dimorphite (As4S3) (Pnma) was studied in r2SCAN+rVV10, where its a-axis lattice constant equals 9.148 angstrom, its lattice parameter b equals 7.949 angstrom and its lattice parameter c equals 10.197 angstrom. In experiments on it, a = 9.12, b = 7.99, c = 10.1 Å (diffraction, on the paper's own axes).
Within B3LYP, rhombohedral AlH₃ (No. 167) is found to have a computed energy band gap of 3.08 eV. In experiments on AlH3 (R-3c), the optical gap is 3.72 eV (powder, UV-vis diffuse reflectance absorption edge).
Within optB86b-vdW, B2 AlFe is found to have a spin moment per Fe atom of 0.70 μB. As measured, it has an ordered moment of 0 μB (for Fe).
fcc Pd was studied in r2SCAN+rVV10, where its V/N equals 14.8 Å3/atom. Experimentally, Pd (Fm-3m) has a volume of 14.75 Å³/atom (diffraction).
Within rev-vdW-DF2, θ-Al₂Cu (No. 140) is found to have an E_f of -0.17 eV/atom. Experimentally, it has a formation enthalpy of -9.75 kcal/mol (298 K).
Within HSEsol, MgO (Fm-3m) is found to have a static k value of 9.6. Experiment gives MgO (Fm-3m) a static permittivity of 9.8 (periclase).
Within HSE06, tetragonal MgH₂ (r2SCAN-optimized structure) is found to have a computed energy band gap of 4.85 eV.
Within SCAN, chrysoberyl (Al₂BeO₄) is found to have a V/N of 8.1 Å3/atom. In experiments on it, the volume is 8.14 Å³/atom (diffraction).
orthorhombic ZnEu₂BaO₅ (No. 62) was studied in PBE0 (remark: of the electrons alone, at long wavelengths), where its real part of the refractive index equals 2.04 and its birefringence equals 0.0269.
Within r2SCAN, monoclinic MnB₄ (No. 14) is found to have an E_f of -0.23 eV/atom.
orthorhombic HgBa₂S₅ (No. 62) (at the r2SCAN+rVV10 geometry) was studied in DD-RSH-CAM with spin-orbit coupling, where its computed energy band gap equals 3.32 eV.
orthorhombic ZnHo₂BaO₅ (No. 62) was studied in RPBE, where its a-axis lattice constant equals 12.489 angstrom, its lattice parameter b equals 5.781 angstrom and its lattice parameter c equals 7.195 angstrom. In experiments on ZnHo2BaO5 (Pnma), a = 7.071, b = 12.342, c = 5.712 Å (orthorhombic green phase (BaY2CuO5 type), (Pbnm setting, x-ray powder Rietveld refinement, on the paper's own axes).
Ga₅Gd₃O₁₂ garnet was studied in PBEsol, where its V/N equals 11.8 Å3/atom. As measured, it has a volume of 11.87 Å³/atom (diffraction).
hexagonal InSc₃ (No. 194) was studied in vdW-DF-cx, where its compressional wave velocity v_p equals 5.16 km s⁻¹, its v_T equals 3.00 km s⁻¹ and its Debye temp. equals 352 K. As measured, InSc3 (P63/mmc) has a Debye temperature of 343 K (from elastic constants, sound velocity).
Within vdW-DF2, tetragonal ZrSiS (No. 129) (remark: the same as without the splitting, since it is a metal in vdW-DF2) is found to have a highest Γ phonon frequency (with NAC) of 319 cm⁻¹.
Cu2Sb-type Mn₂Sb was studied in rVV10, where its V/N equals 16.6 Å3/atom. When Mn2Sb (P4/nmm) is measured, the volume is 18.17 Å³/atom (diffraction).
Within optB86b-vdW, cubic Sn₃Ce (No. 221) is found to have an orientation-averaged shear modulus G of 35.2 GPa, a Young's modulus of a randomly oriented polycrystal of 88.9 GPa, a ν (polycrystalline) of 0.263, an elastic tensor component C11 of 94.0 GPa, an elastic tensor component C12 of 46.9 GPa and an elastic tensor component C13 of 46.9 GPa. Experiment gives it a Young's modulus of 69 GPa (nanoindentation) and a C11 of 81 GPa.
orthorhombic Ho₂Ba₃P₄S₁₆ (No. 60) was studied in BLYP, where its E_f equals -1.19 eV/atom.
Within r2SCANh, orthorhombic ZnGd₂BaO₅ (No. 62) (remark: in its own antiferromagnetic order) is found to have a net spin moment of 0.00 μB/atom.
Within MS2, cubic K₂ZnC₄N₄ (No. 227) is found to have an a-axis lattice constant of 12.546 angstrom. In the lab, it shows a = 12.57 Å (H1_1 (spinel type), diffraction).
cubic Bi₁₂SiO₂₀ (No. 197) was studied in PBE, where its V/N equals 16.5 Å3/atom. Experiment gives Bi12SiO20 (I23) a volume of 15.63 Å³/atom (diffraction).
Within r2SCAN, monoclinic TaAlCa₂O₆ (No. 14) is found to have a computed E_g^dir of 4.85 eV.
Within optB86b-vdW, cubic TiBaO₃ (No. 221) is found to have a V/N of 12.7 Å3/atom. Measurements on it find a volume of 12.87 Å³/atom (diffraction).
orthorhombic SiP (Cmc21) was studied in MACE-MPA-0 (a learned potential that was trained on PBE), at its own relaxed structure and not DFT's, where its V/N equals 21.6 Å3/atom. When it is measured, the volume is 20.64 Å³/atom (293 K, diffraction).
AlTa₂C MAX phase was studied in BEEF-vdW, where its elastic tensor component C33 equals 333 GPa, its elastic tensor component C44 equals 154 GPa and its elastic tensor component C66 equals 112 GPa.
orthorhombic ZnSO₄·7H₂O (No. 19) was studied in SCAN, where its a-axis lattice constant equals 6.687 angstrom, its lattice parameter b equals 11.766 angstrom and its lattice parameter c equals 11.908 angstrom.
strontium hexaferrite (Fe₁₂SrO₁₉) was studied in PBE, where its a-axis lattice constant equals 5.781 angstrom and its lattice parameter c equals 22.830 angstrom. Experiment gives it a = 5.86, c = 23.03 Å (magnetoplumbite, 298 K).
MnGeO3 (Pbca) was studied in HSE06, where its a-axis lattice constant equals 5.491 angstrom, its lattice parameter b equals 19.317 angstrom and its lattice parameter c equals 9.329 angstrom. In experiments on it, a = 5.477, b = 19.267, c = 9.248 Å (diffraction, on the paper's own axes).
Within revPBE+D3, orthorhombic ZnSb is found to have an E_f of 0.04 eV/atom. In the lab, it shows a formation enthalpy of -3.6 kcal/mol, or -0.0781 eV/atom (298 K).
Within HSE06, minium (Pb₃O₄) is found to have an a-axis lattice constant of 8.951 angstrom and a lattice parameter c of 6.599 angstrom. Measurements on it find a = 8.815, c = 6.565 Å (minium, 298 K, X-ray diffraction).
Al₂Be₃Si₆O₁₈ beryl was studied in optB88-vdW, where its elastic tensor component C33 equals 268 GPa, its elastic tensor component C44 equals 60.5 GPa and its elastic tensor component C66 equals 83.9 GPa. Measurements on it find a C33 of 265 GPa (beryl), a C44 of 66.1 GPa (hexagonal, single crystal, 298 K) and a C66 of 86.6 GPa (beryl, single crystal, bending and twisting rods).
Within BLYP, orthorhombic CuGeO₃ (remark: it relaxed far from the starting structure; of the electrons alone, at long wavelengths) is found to have a real part of the refractive index of 2.07 and a birefringence of 1.05.